Calculations on Li2HSeCl [Imma] with GGA-PBE yield a K0 of 13 GPa.
Calculations on Cd2MgTe3 [I-4m2, no. 119] with PET-OMat-S+D3(BJ) (machine-learned potential) yield a K0 of 38 GPa.
With Stillinger-Weber (force field), we obtain for wurtzite zinc sulphide (started as wurtzite) a K0 of 80 GPa. In the lab, it shows a bulk modulus of 80 GPa (energy-dispersive x-ray diffraction in a diamond anvil cell).
With MACE-MPA-0 (machine-learned potential), we obtain for V6AuSi [Pm-3] a K0 of 160 GPa.
Calculations on low cristobalite (silicon dioxide) with AM05 yield a K0 of 20 GPa. Measurements on SiO2 (P41212) find a bulk modulus of 16.4 GPa (single crystal, Brillouin scattering).
Calculations on magnesium silicide [Fm-3m, no. 225] with GGA-PBEsol yield a K0 of 57 GPa. In the lab, Mg2Si (Fm-3m) shows a bulk modulus of 55 GPa.
Calculations on ordered Mg0.8Hg0.2O [Immm, no. 71] with SevenNet-l3i5+D3(BJ) (machine-learned potential) yield a K0 of 156 GPa.
Calculations on WZ aluminum arsenide with GFN1-xTB (tight binding) yield a K0 of 67 GPa. When AlAs (cubic, F-43m) is measured, the bulk modulus is 78 GPa.
Calculations on GaBP2 [P3m1, no. 156] with GGA-PBEsol yield a K0 of 112 GPa.
Calculations on anti-Ruddlesden-Popper Ca4Sb2O [I4/mmm] with LDA yield a K0 of 57 GPa.
Calculations on HfGeO4 [Cmmm] with MACE-MPA-0 (machine-learned potential) yield a K0 of 195 GPa. Measurements on HfGeO4 (I41/a) find a bulk modulus of 242 GPa (high-pressure angle-dispersive powder X-ray diffraction).
With GGA-PBE, we obtain for ScGaN2 [P4/mmm] a K0 of 190 GPa.
With PET-OMat-S+D3(BJ) (machine-learned potential), we obtain for Na2MgSe2 [Ibam, no. 72] a K0 of 28 GPa.
Calculations on CoPd2Si6 [Immm, no. 71] with MACE-MPA-0 (machine-learned potential) yield a K0 of 144 GPa.
With GGA-PBEsol, we obtain for delta-niobium mononitride (on the lattice of HfN) a K0 of 237 GPa. In experiments on NbN (Fm-3m), the bulk modulus is 319 GPa (on a polycrystal).
With GGA-PBE, we obtain for hafnium orthosilicate [F-43m, no. 216] a K0 of 106 GPa.